TaNi3GeSi3 (Pm), -0.75% equibiaxial strain in (001) by revTPSS => volume 13.0 Å³ per atom
Hf3ZrSe8 (I-42m) by PBEsol => hole mass (harmonic mean over directions) 0.265 m_e
Al4Se3S (P3m1) by PBE+D3(BJ) => hole mass (harmonic mean over directions) 0.462 m_e, shear modulus (Hill average) 19.07 GPa, Young's modulus (Hill average) 47.58 GPa, elastic constant C11 97.01 GPa, elastic constant C12 26.31 GPa
TaAgCo2 (P4/mmm), lattice fixed to that of TaRuCo2 by PBEsol => resistivity times mean free path, ρλ (in the basal plane) 33.07 10⁻¹⁶ Ω m², resistivity times mean free path, ρλ (along c) 28.71 10⁻¹⁶ Ω m²
Fe3Pt2Ni5 (C2/m), +4.5% biaxial strain in the (001) plane by PBE => density of states within about 0.2 eV of the Fermi level 1.208 states/eV per atom, spin polarisation near the Fermi level -67.58 %, largest spin moment on one atom 2.905 μB, energy relative to the unstrained cell 26.85 meV/atom, mean in-plane stress, positive in tension 6.330 GPa
cubic Laves phase NaPt2, at 2.5 gigapascals by r²SCAN => density of states within about 0.2 eV of the Fermi level 0.350 states/eV per atom
BaSrZr2O6 (Fm-3m) by MACE-MPA-0 (machine-learned potential) => volume 15.1 Å³ per atom
Mg3Zn5O8 (Pm), Pm-ordered, unlike-pair fraction 46% by RPBE (remark: doubtful: it includes the strain energy of another functional's geometry) => formation energy -1.69 eV per atom
SnGeTe2 (R-3m), +2.4% biaxial strain in the (0001) plane by PBEsol => volume 29.1 Å³ per atom
SnSi2O6 (C222) by r²SCAN (remark: doubtful) => hole mass (harmonic mean over directions) 1.980 m_e
GeTiO4 (Cmmm) by PBEsol => computed band gap 1.15 eV
zinc-blende InSb (F-43m) by SevenNet-l3i5 (machine-learned potential) => volume 36.7 Å³ per atom [expt.: volume = 33.98 Å³/atom (diffraction)]